In2Al5P5Sb2 [R3m, no. 160]; MACE-MPA-0 (machine-learned potential); lowest ω_opt(Γ) (< 0 if imaginary) 34.30 cm⁻¹
Y3ScGa2Se6 [Cm], +1.6% biaxial strain in the (100) plane; OFR2; density of states within about 0.4 eV of the Fermi energy 0.481 states/eV per atom
La2AlSi [Amm2, no. 38], -4.5% biaxial strain in (010), no Poisson relaxation; PET-OMat-S (machine-learned potential); strain energy 46.33 meV/atom; mean in-plane stress (negative in compression) -6.592 GPa
Ba2MgF6 [I4/mmm, no. 139]; vdW-DF2; ΔEf -4.36 eV atom⁻¹
Pd3Pt2Ni3 [R3m], spins ferromagnetic; GGA-PBEsol; density of states within about 0.4 eV of the Fermi energy 1.478 states/eV per atom; spin polarisation of the electronic states near the Fermi level -43.02 %; maximum site-projected spin moment 0.817 μ_B
CuC4N6 [P4_2/mnm, no. 136], same cell size and shape as MnC4N6; GGA-PBEsol; compression modulus 16 GPa
ScAlN2 [Cm, no. 8]; LAK; volume 10.1 Å³/atom
AgHgSI [Pmma, no. 51], (001) in-plane biaxial strain of +0.8%; r²SCAN; volume 30.0 Å³/atom [lab value: unstrained AgHgSI (Pmma): volume = 29.06 Å³/atom (diffraction)]
PdSnTeSe3 [P2_1, no. 4], uniaxially strained by +2% along [010], zero transverse strain; LDA (remark: doubtful: the gap is so narrow that the bands may be crossed or inverted); calculated minimum vertical band gap 0.436 eV
Cd4SSe2Te [P4/mmm, no. 123]; GGA-PBEsol; elastic tensor component C33 114.2 GPa; elastic tensor component C44 25.85 GPa; νH 0.300; longitudinal wave velocity of the polycrystalline aggregate 3.947 km s⁻¹; polycrystalline transverse sound velocity 2.108 km s⁻¹; Debye temperature from elastic constants 246.8 K
YBrClI [P-1, no. 2], uniaxially strained by +1% along [010], zero transverse strain; RS-DDH; calculated minimum vertical band gap 4.336 eV
Y4AsSb2Se [P2/m, no. 10]; MS-PBEl; density of states within about 0.2 eV of the Fermi energy 0.234 states/eV per atom